Crystal  Space group  System  Theory  Remark  Result  lab value
Ni4Pd3  I4/mmm  -  PBEsol  -  density 10.70 g/cm³; mean nearest-neighbour distance 2.488 Å; a-axis lattice constant 2.640 Å; unit-cell edge length c 24.68 Å; average of the 12 shortest interatomic distances from the Pd site 2.655 Å  -
PbGe2Si3N8  Pm  -  PBEsol  -  cell volume per atom 12.1 Å^3/atom  -
hexagonal lanthanum sesquioxide  -  -  r2SCAN  doubtful  directional harmonic mean hole mass ⟨1/mh*⟩⁻¹ 1.968 m0  -
In2SbAl2P5  I-4m2  -  r2SCAN  -  cell volume per atom 24.6 Å^3/atom  -
Al5Ga2P6As  R3m  at 4 GPa  r2SCAN  -  directional harmonic mean hole mass ⟨1/mh*⟩⁻¹ 0.406 m0  -
La3AgN3  P4/mmm  -  HSE06  -  N(E) within ~0.2 eV of EF 0.270 states/eV per atom; Hill shear modulus 64.95 GPa; Young's modulus E in the Hill approximation 164.4 GPa; elastic constant C11 198.6 GPa; elastic constant C12 83.06 GPa; elastic constant C13 62.84 GPa  -
Mg3Y4Ag  P4/mmm  -  v2-sregTM  -  N(E) within ~0.2 eV of EF 1.049 states/eV per atom  -
Sc3SbTe2  C2/m  C2/m order  PBEsol  -  N(E) within ~0.4 eV of EF 0.602 states/eV per atom; energy relative to the ordered Immm structure -0.057 meV atom⁻¹  -
HgMg4S5  I-4  +4.5% uniaxial strain along [110]  PBEsol  -  directional harmonic mean hole mass ⟨1/mh*⟩⁻¹ 0.628 m0; E_strained − E_unstrained 5.706 meV atom⁻¹; uniaxial tensile stress (negative in compression) 1.848 GPa  -
Sr3Ag2Zn2P4  P-3m1  +2.4% biaxial strain in the (10-10) plane  PBEsol  -  N(E) within ~0.4 eV of EF 0.105 states/eV per atom; E_strained − E_unstrained 9.005 meV atom⁻¹; average in-plane stress (tensile positive) 2.775 GPa  -
orthorhombic potassium metaaluminate  -  -0.8% biaxial strain in the (001) plane  HSE06  -  electron band mass 0.43 m0  -
CdPb4Se5  I4/mmm  +2% biaxial strain in the (110) plane, other dimensions held  r2SCAN  -  electron band mass 0.24 m0  -
Sr6AgIn  I4/mmm  -  MACE-MPA-0 (machine-learned potential)  -  cell volume per atom 43.5 Å^3/atom  -
Ba3Y4O9  R3  -  PBEsol  -  theoretical direct band gap 3.426 eV  band gap 5.59 eV (powder, diffuse reflectance)
half-Heusler YNiBi  -  -1% biaxial strain in the (001) plane  HSEsol  -  theoretical direct band gap 1.256 eV  -
argon  Im-3m  at 2 GPa  PET-MAD-S 1.6+D3(BJ) (machine-learned potential)  -  cell volume per atom 29.3 Å^3/atom  -
Ga2In2Se3Te3  P2/m  -  rVV10  -  cell volume per atom 27.7 Å^3/atom  -
Ti6O  P-31m  +2% uniaxial strain along [0001]  r2SCAN+rVV10  -  theoretical bandgap 0.00 eV  -
Nb2WVSe8  Cmmm  -  AM05  -  magnetic moment 0.11 Bohr magnetons per atom  -
Ga4Al2N5P  Cm  at 2 GPa  PBEsol  -  cell volume per atom 12.2 Å^3/atom  -
Nb3W2Mo3  Immm  -  HLE17  -  theoretical bandgap 0.00 eV  -
PdHgF6  R-3  -  SevenNet-l3i5+D3(BJ) (machine-learned potential)  without LO-TO splitting  top zone-centre optical mode 564 cm⁻¹  -
potassium pentachlorooxomolybdate(V)  I4mm  -  ωB97X  -  theoretical bandgap 7.83 eV  -
TiTa2CoAl8  Pmm2  -  TASK  -  N(E) within ~0.4 eV of EF 0.440 states/eV per atom  -